Simulation summary

In4PAsSb2 (space group R3m), -1% biaxial strain in the (0001) plane
functional: PBE
calculated energy band gap: 0.00 eV

BiNbSe4 (space group #187), -2.4% equibiaxial strain in (0001)
functional: LDA
calculated energy band gap: 0.00 eV

NaBiPb2O6 (space group #99)
functional: HSE06@PBE
calculated energy band gap: 1.35 eV

BAlN2 (space group #5)
functional: HSE06@PBE
calculated energy band gap: 4.02 eV

TaNbW2C4 (space group #10), +0.5% equibiaxial strain in (100)
functional: r²SCAN
calculated energy band gap: 0.00 eV

Ni2InSb (space group #31), uniaxially strained by -0.75% along [010]
functional: PBE
calculated energy band gap: 0.00 eV

ScAl2Sb3 (space group #187)
functional: PBEsol
calculated energy band gap: 0.00 eV

zirconium silicate (space group #65)
functional: GW (G0W0@LDA)
calculated energy band gap: 3.39 eV
measured: ZrSiO4 (I41/amd): band gap 7.1 eV (estimate from synchrotron-excited luminescence spectra)

Ti4S2Se3Te3 (space group #156)
functional: PBE
calculated energy band gap: 0.00 eV

TaCu (space group #129)
functional: r²SCAN
calculated energy band gap: 0.00 eV

BaCaMg4P4 (space group #10), +1% equibiaxial strain in (100)
functional: HSE06@PBE
calculated energy band gap: 1.96 eV

Be3CdO4 (space group #38), with the lattice vectors of Be3CuO4
functional: HSEsol
calculated energy band gap: 4.01 eV